Task: estimate the PBEsol result for CaAuBi (P63mc) (remark: without LO-TO splitting).
Answer: highest zone-center phonon 197 cm⁻¹

Q: What does HISS give for MgYCu4 (F-43m)?
A: The calculated band gap is 0.00 eV.

In the lab, MgF2 (P42/mnm) at ambient pressure shows a thermal conductivity of 14.6 W/(m K) (329 K).
Task: estimate the PBEsol result for MgF2 (Pa-3) (at 2 GPa).
Answer: lowest optical phonon at the zone centre (negative if imaginary) 116.5 cm⁻¹, mean lattice thermal conductivity at 300 K 9.812 W/(m K) and mean lattice thermal conductivity at 300 K with a single isotope of each element 9.901 W/(m K)

Task: estimate the AM05 result for Zr3PtNi2Zn3 (P-62m).
Answer: volume 15.6 Å³ per atom

Task: estimate the r2SCAN result for CaCoGeSi2 (I4mm) (remark: without LO-TO splitting).
Answer: highest zone-center phonon 394 cm⁻¹

Task: estimate the vdW-DF2 result for CdV2Te4 (C2/m).
Answer: density of states within about 0.2 eV of the Fermi level 0.355 states/eV per atom, spin polarisation near the Fermi level 81.96 % and largest spin moment on one atom 2.029 μB

Measurements on VB2 (P6/mmm) find a volume of 7.82 Å³/atom (diffraction).
Q: What does SCAN give for AlB2-type vanadium diboride?
A: The volume is 7.7 Å³ per atom.

Task: estimate the r²SCAN+rVV10 result for Hf3Se (Cmcm) (on the lattice of Ti3Se).
Answer: calculated band gap 0.00 eV

Q: What does PBEsol give for CuGaSnSe4 (I-4)?
A: The volume is 24.2 Å³ per atom.

Q: What does r2SCAN give for CsRb2KH4 (Cmmm)?
A: The formation energy is -0.26 eV per atom.

Q: What does r2SCAN give for CsClF2 (R-3m) (remark: without LO-TO splitting)?
A: The highest zone-center phonon is 453 cm⁻¹.

Task: estimate the HSE06 result for BeZnSe2 (I-42d).
Answer: calculated band gap 3.61 eV

Task: estimate the mBEEF result for SnSTe (F-43m).
Answer: calculated band gap 0.15 eV

Task: estimate the SevenNet-l3i5 (machine-learned potential) result for KPtF6 (R-3).
Answer: volume 15.4 Å³ per atom

Task: estimate the r²SCAN+SOC result for LiGdPtGe2 (I-4m2).
Answer: magnetic moment 1.42 μB per atom

Task: estimate the r2SCAN result for YZnP (P-6m2).
Answer: volume 18.4 Å³ per atom

Experimentally, LaFeO3 (Pnma) at ambient pressure has a volume of 12.14 Å³/atom (275 K, diffraction).
Task: estimate the r2SCAN result for rhombohedral lanthanum ferrite (at 5 GPa).
Answer: volume 11.8 Å³ per atom

Q: What does r2SCAN give for Cu3PtGa4 (P4/mmm) (remark: doubtful)?
A: The density of states within about 0.2 eV of the Fermi level is 0.313 states/eV per atom.

Q: What does LDA give for SrCdWMoO8 (I-4) (remark: doubtful: it includes the strain energy of another functional's geometry)?
A: The formation energy is -2.50 eV per atom.

Q: What does MACE-MPA-0 (machine-learned potential) give for CaNiCN (P4/nmm)?
A: The shear modulus (Hill average) is 66.01 GPa, the Young's modulus (Hill average) is 169.0 GPa, the elastic constant C11 is 179.3 GPa, the elastic constant C12 is 120.6 GPa, the elastic constant C13 is 84.85 GPa and the elastic constant C33 is 212.6 GPa.

Q: What does PBEsol give for W2Ti (Cmmm)?
A: The phonon-limited resistivity at 300 K is 14.1 μΩ cm.

Task: estimate the r2SCAN result for LaAu4Sb (F-43m).
Answer: lowest optical phonon at the zone centre (negative if imaginary) 37.80 cm⁻¹

Task: estimate the MS1 result for BaIn2Ga2 (I4/mmm) (at 4 GPa).
Answer: volume 24.0 Å³ per atom

Task: estimate the SevenNet-l3i5 (machine-learned potential) result for Ca2ZrTiN4 (P4mm) (remark: without LO-TO splitting).
Answer: highest zone-center phonon 815 cm⁻¹